Relaxed structures from a DFT study of Si (Fd-3m) with N on 0.463% of the Si sites (2.3×10²⁰ cm⁻³); periodic array of neutral dopants, at the undoped r2SCAN lattice

They can include metastable forms, forms that only their symmetry keeps from distorting, and reference structures, such as a clean host or a free molecule. Many lattices were held, and may come from another functional.

A doped cell (1 N and 215 Si atoms), relaxed in r2SCAN on the undoped crystal's lattice:
216
Lattice="16.333 0 0 0 16.333 0 0 0 16.333" pbc="T T T"
Si 0.757 0.672 0.604
Si 6.048 0.689 0.604
Si 3.412 3.326 0.604
Si 3.394 14.368 0.604
Si 11.569 0.681 0.68
Si 8.846 3.403 0.681
Si 14.304 3.396 0.674
Si 0.687 6.112 0.674
Si 6.125 6.124 0.681
Si 11.571 6.123 0.678
Si 3.403 8.847 0.68
Si 8.845 8.848 0.678
Si 14.293 8.846 0.678
Si 0.681 11.571 0.681
Si 6.119 11.582 0.674
Si 11.568 11.571 0.678
Si 8.835 14.298 0.674
Si 14.293 14.291 0.681
Si 4.766 2.044 2.035
Si 10.206 2.041 2.04
Si 15.703 2.036 1.991
Si 2.047 4.714 1.991
Si 7.487 4.764 2.042
Si 12.936 4.759 2.037
Si 4.763 7.483 2.04
Si 10.209 7.487 2.041
Si 15.657 7.48 2.037
Si 2.043 10.211 2.04
Si 7.481 10.214 2.037
Si 12.929 10.207 2.041
Si 10.203 12.935 2.037
Si 15.652 12.93 2.042
Si 4.758 12.981 1.991
Si 2.039 15.65 2.035
Si 7.436 15.658 1.991
Si 12.933 15.653 2.04
Si 3.403 0.681 3.396
Si 8.819 0.679 3.375
Si 14.319 0.682 3.375
Si 0.687 3.396 3.39
Si 6.125 3.403 3.401
Si 11.571 3.4 3.401
Si 3.401 6.097 3.375
Si 8.847 6.125 3.403
Si 14.293 6.123 3.401
Si 0.683 8.846 3.401
Si 6.122 8.848 3.401
Si 11.569 8.847 3.403
Si 3.404 11.597 3.375
Si 8.845 11.571 3.401
Si 14.291 11.569 3.403
Si 0.681 14.291 3.401
Si 6.119 14.298 3.39
Si 11.568 14.294 3.401
Si 2.043 2.04 4.761
Si 7.484 2.041 4.761
Si 12.943 2.038 4.751
Si 4.763 4.762 4.761
Si 10.209 4.763 4.765
Si 15.657 4.759 4.758
Si 2.046 7.474 4.751
Si 7.485 7.487 4.765
Si 12.931 7.485 4.763
Si 4.76 10.221 4.751
Si 10.207 10.209 4.763
Si 15.653 10.207 4.765
Si 2.043 12.932 4.761
Si 7.481 12.935 4.758
Si 12.929 12.931 4.765
Si 4.762 15.654 4.761
Si 10.196 15.656 4.751
Si 15.654 15.653 4.761
Si 0.682 0.681 6.125
Si 6.124 0.681 6.125
Si 11.569 0.681 6.125
Si 3.403 3.402 6.125
Si 8.845 3.4 6.126
Si 14.293 3.4 6.123
Si 0.683 6.123 6.123
Si 6.122 6.123 6.126
Si 11.569 6.125 6.125
Si 3.403 8.847 6.125
Si 8.847 8.847 6.125
Si 14.291 8.847 6.125
Si 0.683 11.571 6.126
Si 6.122 11.571 6.123
Si 11.569 11.569 6.125
Si 3.403 14.292 6.125
Si 8.845 14.294 6.123
Si 14.293 14.294 6.126
Si 4.762 2.04 7.488
Si 10.196 2.038 7.498
Si 15.654 2.041 7.489
Si 2.043 4.762 7.489
Si 7.481 4.759 7.492
Si 12.929 4.763 7.485
Si 4.76 7.474 7.498
Si 10.207 7.485 7.487
Si 15.653 7.487 7.485
Si 2.046 10.221 7.498
Si 7.485 10.207 7.485
Si 12.931 10.209 7.487
Si 4.763 12.932 7.489
Si 10.209 12.931 7.485
Si 15.657 12.935 7.492
Si 2.043 15.654 7.488
Si 7.484 15.653 7.489
Si 12.943 15.656 7.498
Si 0.681 3.403 8.848
Si 11.568 3.4 8.849
Si 8.845 6.123 8.849
Si 14.291 6.125 8.847
Si 0.683 8.848 8.849
Si 6.122 8.846 8.849
Si 11.569 8.847 8.847
Si 8.847 11.569 8.847
Si 14.293 11.571 8.849
Si 6.125 14.291 8.848
Si 11.571 14.294 8.849
Si 3.403 0.681 8.854
Si 8.819 0.682 8.875
Si 14.319 0.679 8.875
Si 6.119 3.396 8.86
Si 3.404 6.097 8.875
Si 3.401 11.597 8.875
Si 0.687 14.298 8.86
Si 2.039 2.044 10.215
Si 12.933 2.041 10.21
Si 10.203 4.759 10.213
Si 15.652 4.764 10.208
Si 2.043 7.483 10.21
Si 7.481 7.48 10.213
Si 12.929 7.487 10.209
Si 4.763 10.211 10.21
Si 10.209 10.207 10.209
Si 15.657 10.214 10.213
Si 7.487 12.93 10.208
Si 12.936 12.935 10.213
Si 4.766 15.65 10.215
Si 10.206 15.653 10.21
Si 7.436 2.036 10.258
Si 4.758 4.714 10.258
Si 2.047 12.981 10.258
Si 15.703 15.658 10.258
Si 0.757 0.689 11.646
Si 6.048 0.672 11.646
Si 11.569 0.681 11.57
Si 3.394 3.326 11.646
Si 8.835 3.396 11.576
Si 14.293 3.403 11.569
Si 0.681 6.124 11.569
Si 6.119 6.112 11.576
Si 11.568 6.123 11.572
Si 3.403 8.847 11.57
Si 8.845 8.846 11.572
Si 14.293 8.848 11.572
Si 0.687 11.582 11.576
Si 6.125 11.571 11.569
Si 11.571 11.571 11.572
Si 8.846 14.291 11.569
Si 14.304 14.298 11.576
Si 3.412 14.368 11.646
Si 10.206 2.04 12.932
Si 15.659 2.044 12.928
Si 7.436 4.714 12.936
Si 2.039 4.757 12.928
Si 12.933 4.762 12.931
Si 4.762 7.484 12.932
Si 10.196 7.474 12.934
Si 15.654 7.483 12.931
Si 2.043 10.211 12.932
Si 7.484 10.211 12.931
Si 12.943 10.221 12.934
Si 4.766 12.937 12.928
Si 10.206 12.932 12.931
Si 15.703 12.981 12.936
Si 7.479 15.65 12.928
Si 12.933 15.654 12.932
Si 4.576 1.854 13.118
Si 2.229 15.84 13.118
N 3.403 0.681 14.291
Si 8.84 0.681 14.291
Si 14.298 0.681 14.291
Si 0.757 3.326 14.283
Si 6.048 3.326 14.3
Si 11.569 3.402 14.291
Si 3.403 6.118 14.291
Si 8.819 6.097 14.29
Si 14.319 6.097 14.293
Si 0.682 8.847 14.291
Si 6.124 8.847 14.291
Si 11.569 8.847 14.291
Si 3.403 11.576 14.291
Si 8.819 11.597 14.293
Si 14.319 11.597 14.29
Si 11.569 14.292 14.291
Si 0.757 14.368 14.3
Si 6.048 14.368 14.283
Si 2.229 1.854 15.465
Si 4.576 15.84 15.465
Si 15.703 4.714 15.647
Si 12.943 7.474 15.649
Si 10.196 10.221 15.649
Si 7.436 12.981 15.647
Si 7.479 2.044 15.655
Si 12.933 2.04 15.651
Si 4.766 4.757 15.655
Si 10.206 4.762 15.652
Si 2.043 7.484 15.651
Si 7.484 7.483 15.652
Si 4.762 10.211 15.651
Si 15.654 10.211 15.652
Si 2.039 12.937 15.655
Si 12.933 12.932 15.652
Si 10.206 15.654 15.651
Si 15.659 15.65 15.655
